First-principles data

hybrid DFT (HSE06) gives PbICl [P4/nmm] a calculated least direct gap of 3.50 eV.
DFT (r2SCAN) predicts that AgRhSe2 [R-3m] has a density of 7.87 g/cm³, an energy above competing phases of 84 meV/atom and a cohesive energy of 3.65 eV/atom.
When FeP (Pnma) is measured, the volume is 11.80 Å³/atom (diffraction). DFT (r2SCAN) predicts that MnP-type FeP [Pnma] (no spin) has a volume of 11.1 Å³/atom.
DFT (r2SCAN) predicts that LaNi2Sn2 [P2_1/m] (spin-unpolarized) has a shear modulus of 29 GPa and a Young's modulus of 81 GPa.
r2SCAN+U predicts that Ba2NiTeO6 [P-3m1] has an energy of formation of -2.12 eV/atom.
DFT (r2SCAN) predicts that Ac2CuNiO5 [Cmmm] has a volume of 13.5 Å³/atom.
DD-r2SCANH predicts that ordered K0.5Na0.5C [Pnma] has a calculated band gap of 7.49 eV.
DFT (r2SCAN) gives Li2SiO3 [C2/m] a net moment of 0.00 μB/atom.
DFT (r2SCAN) predicts that Sc2IrCd [Fm-3m] has a volume of 18.7 Å³/atom.
hybrid DFT (HSE06) gives Na2CdS2 [C2/m] a calculated least direct gap of 2.96 eV.
DFT (r2SCAN) gives Mn5Ni2Zn2Ga [C2/m] a density of 7.30 g/cm³, an energy above competing phases of 14 meV/atom, a cohesive energy of 3.33 eV/atom and a states at Fermi level of 0.30 per eV per atom.
r2SCAN+U gives AgMnF5 [C2/c] a volume of 14.2 Å³/atom.